First-principles data

Crystal  Space group  System  Theory  Remark  Result  experiment
intermetallic Pt₇Al  Fm3̄m, cubic  pressure: 2 GPa  WC  doubtful  near-Fermi-level density of states (DOS, window half-width ≈ 0.2 eV) 1.078 states/eV per atom  -
bismuth telluride BiTe  Fm3̄m, cubic  ε_biax = -1.5% in the (001) plane  GFN1-xTB (tight binding)  -  E_strain 9.293 meV per atom; mean biaxial stress (tension positive) -3.320 GPa  -
OsO4  C2/c  at 1.5 GPa  r2SCAN+D3(BJ)  -  lowest photon energy hν with α ≥ 10 μm⁻¹ 3.551 eV; optical reflectance for 589 nm light 18.36 %; n(589 nm) 2.499; optical constant k at λ = 589 nm 0.000; n(193 nm) 2.183; optical constant k at λ = 193 nm 1.633  -
Ba2Ga3Al4Ge  P-4m2  +1.5% biaxial strain in the (001) plane  HSE06  -  average volume per atom 23.3 Å^3/atom  -
vanadium chromium germanide V₃Cr₃Ge₂  R32, rhombohedral  -  r2SCAN  -  cell parameter a 6.545 Å; c-axis length 8.031 Å; mass per unit volume 7.593 g/cm3; mean NN distance 2.383 Å  -
cobalt selenide CoSe₂  C2/m, monoclinic  pressure: 3 GPa  r2SCAN  -  longest Se–neighbour distance in the first coordination sphere 2.550 Å; volume change -2.780 %  -
intermetallic Mg₄CuGa  I422, tetragonal  -  PET-OMAD-S (machine-learned potential)  -  GH 21.90 GPa; polycrystalline Young's modulus (Hill) 57.58 GPa; elastic stiffness constant C11 69.62 GPa; elastic stiffness constant C12 45.42 GPa; elastic stiffness constant C13 37.66 GPa; elastic stiffness constant C33 86.10 GPa  -
cobalt palladium hafnium silicide CoPdHf₃Si₄  Cm, monoclinic  -  r2SCAN  -  calculated band gap 0.00 eV  -
MgSbF₅  P1̄, triclinic  fixed MgAuF₅ cell  PET-MAD-S 1.6 (machine-learned potential)  -  incompressibility 38 GPa  -
intermetallic Cu₂Cd₃Sn  Cmmm, orthorhombic  -  PBEsol  -  near-Fermi-level density of states (DOS, window half-width ≈ 0.2 eV) 0.338 states/eV per atom  -
potassium iridium fluoride KIrF₆  R3̄m, rhombohedral  -  SevenNet-0 (machine-learned potential)  -  average volume per atom 16.1 Å^3/atom  -
intermetallic Nb₅Cu  P4/mmm, tetragonal  -  HSE06  -  lowest Γ-point phonon frequency excluding acoustic modes (imaginary reported as negative) 75.41 cm⁻¹  -
NaAuH₂S₂  Pm, monoclinic  -  PBE0  -  calculated direct gap Eg,dir 2.850 eV  -
Ag₃AsO₄  R3c, rhombohedral  -  HSE06  doubtful  calculated band gap 1.29 eV  Ag3AsO4 (P-43n): band gap 1.6 eV (powder)
MgSnH6  P312  -  PBEsol  -  average volume per atom 10.1 Å^3/atom  -
Ti₅C₂N₃  Immm, orthorhombic  -  SevenNet-0 (machine-learned potential)  -  average volume per atom 9.8 Å^3/atom  -